Calculated properties

At the PET-MAD-S 1.6+D3(BJ) (machine-learned potential) level, Ba<sub>2</sub>TiSnO<sub>6</sub> (P4/mmm) (constrained to the Ba<sub>2</sub>ZrSnO<sub>6</sub> lattice) shows a bulk modulus B<sub>0</sub> of 118 GPa. At the PET-OMat-S (machine-learned potential) level, ScGaB2O6 (R-3) shows a stiffness matrix element C44 of 77.45 GPa, a Poisson's ratio (Hill) of 0.272, a longitudinal wave speed c<sub>L</sub> in a polycrystal of 8.539 km s⁻¹, an isotropic aggregate V<sub>S</sub> of 4.778 km s⁻¹ and a Debye temperature derived from elastic moduli of 745.1 K. According to PET-MAD-S 1.6 (machine-learned potential), rock salt indium monotelluride (uniaxial strain ∥ [110]: -1%) has a cell volume per atom of 30 Å^3/atom. As measured, unstrained InTe (Fm-3m) has a volume of 29.22 Å³/atom (diffraction). At the DFT-HSE06 level, CaPb<sub>3</sub>Ge<sub>2</sub>O<sub>8</sub> (C2) (uniaxial strain ∥ [010]: -0.5%) shows an electron band mass of 1.21 m_e. According to PET-OMat-S (machine-learned potential), Cs2Rh2NiS4 (Cmme) has a highest zone-center phonon frequency of the computed cell of 376.0 cm^-1 and an energy relative to the Fmmm ordering of 0.414 meV per atom. According to DFT-r2SCAN, CaCoPdGe<sub>2</sub> (I-4m2) has an isotropic aggregate V<sub>S</sub> of 2.680 km s⁻¹ and a Debye temperature derived from elastic moduli of 341.9 K. At the DFT-HSE06 level, Nb<sub>2</sub>MoSe<sub>4</sub>Te<sub>2</sub> (P3m1) shows a computed bandgap of 0.0 eV. According to DFT-r2SCAN, K2BrI (P4/mmm) (remark: without LO-TO splitting) has a top zone-centre optical mode of 136 cm^-1. According to AM05, WRuCu (I4mm) has a cell volume per atom of 13 Å^3/atom. At the mBJ+SOC level, Na<sub>2</sub>SiMoN<sub>4</sub> (I-4) shows an electron band mass of 1.52 m_e. At the DFT-r2SCAN level, CoAg<sub>4</sub>Al<sub>3</sub> (R3m) (FM state) shows a formation energy of -0.1 eV per atom. At the SCAN+rVV10 level, PtCo4Pd (P3m1) shows a net spin moment of 1.3 μ_B/atom.